DFT results

the indium aluminum phosphide InAl2P3 (Imm2, orthorhombic) was studied in PBEsol, where its volume equals 21.9 Å³/atom. Within PBEsol, kesterite-type Cu2NiGeS4 is found to have a volume of 17.2 Å³/atom. Within PBEsol, Ba2BN2H (R-3m) is found to have a volume of 21.5 Å³/atom. Within PBEsol, the magnesium zinc mercury sulfide MgZnHg2S4 (Cm, monoclinic) is found to have a volume of 23.0 Å³/atom. Within LDA, Na2TeO4 (I4/mmm) is found to have a volume of 12.7 Å³/atom. Experiment gives Na2TeO4 (Pbcn) a volume of 13.22 Å³/atom (diffraction). CoPd3 (P4/mmm) was studied in PBEsol, where its volume equals 13.7 Å³/atom. Within HSE06, Mo2InC (R3m) is found to have a volume of 14.3 Å³/atom. Within HSE06, HfAgGa2 (P4/mmm) is found to have a volume of 17.4 Å³/atom. Within r2SCAN+rVV10, Ga4NP2As (Pm, monoclinic) is found to have a volume of 18.1 Å³/atom. intermetallic VAgGa2 (P4/mmm, tetragonal) was studied in rMS-RPBEl, where its volume equals 15.2 Å³/atom. Within r2SCAN, Mg3V2O8 (magnesium orthovanadate) (Cmce, orthorhombic) (biaxially strained by +1% in the (100) plane) is found to have a volume of 11.1 Å³/atom. Within PBEsol, In6GaP4As3 (R3m, rhombohedral) is found to have a volume of 25.8 Å³/atom. Within r2SCAN+D4, AlPS4 (aluminum thiophosphate) (I-4, tetragonal) (biaxially strained by -3% in the (001) plane) is found to have a volume of 21.5 Å³/atom. When unstrained AlPS4 (P222) is measured, the volume is 23.99 Å³/atom (diffraction). Within rSCAN, intermetallic BaZnGa (P-6m2, hexagonal) is found to have a volume of 28.8 Å³/atom. Cs3FCl2 (P-3m1, trigonal) was studied in SevenNet-0 (machine-learned potential), where its volume equals 38.1 Å³/atom. Within revTPSS, AgSc2AsSe2 (I-4m2) (+1% uniaxial strain along [100]) is found to have a volume of 27.7 Å³/atom. CdBe3STe3 (R3m, rhombohedral) was studied in PBEsol, where its volume equals 22.7 Å³/atom. Within optB88-vdW, B2NP (P3m1, trigonal) (biaxially strained by +3% in the (10-10) plane) is found to have a volume of 9.5 Å³/atom. intermetallic Nb4W3Al (Pmmm, orthorhombic) was studied in PBEsol, where its volume equals 16.5 Å³/atom. Y2ScN2 (Cm) was studied in HSE06, where its volume equals 16.9 Å³/atom. Within r2SCAN+rVV10, intermetallic Ag2Al (Cmc2_1, orthorhombic) is found to have a volume of 16.7 Å³/atom. RbLi2SbBr6 (R-3, rhombohedral) (biaxially strained by +1.6% in the (0001) plane) was studied in r2SCAN, where its volume equals 35.3 Å³/atom. Within PET-OMat-S (machine-learned potential), AgGaGeSe4 (I-4) (-1.2% uniaxial strain along [100]) is found to have a volume of 26.3 Å³/atom. AuBC4N4 (P-43m, cubic) was studied in ωB97X, where its volume equals 19.1 Å³/atom. Within mBEEF, KLi2SbS4 (I-42m, tetragonal) is found to have a volume of 24.5 Å³/atom. intermetallic V3Pd4 (P6/mmm, hexagonal) was studied in r2SCAN+SOC, where its volume equals 14.1 Å³/atom. InAl2GaAsP3 (Pm, monoclinic) was studied in r2SCAN, where its volume equals 22.3 Å³/atom. WTiSe3Te (P3m1, trigonal) was studied in r2SCAN+rVV10, where its volume equals 22.5 Å³/atom. the scandium gallium aluminum nitride ScGaAlN3 (I4mm, tetragonal) (at p = 5 GPa) was studied in LDA, where its volume equals 9.3 Å³/atom. SbAsO4 (I4_1/a, tetragonal) was studied in BEEF-vdW, where its volume equals 12.7 Å³/atom. Measurements on SbAsO4 (P21/m) find a volume of 14.65 Å³/atom (diffraction). LuTaO4 (lutetium tantalate) (P2/c, monoclinic) (uniaxially strained by +0.8% along [010]) was studied in PET-MAD-S 1.6 (machine-learned potential), where its volume equals 11.9 Å³/atom. As measured, unstrained LuTaO4 (P2/c) has a volume of 11.92 Å³/atom (diffraction). Within LDA, ScInS3 (P21/m) (+1.5% uniaxial strain along [010]) is found to have a volume of 23.8 Å³/atom.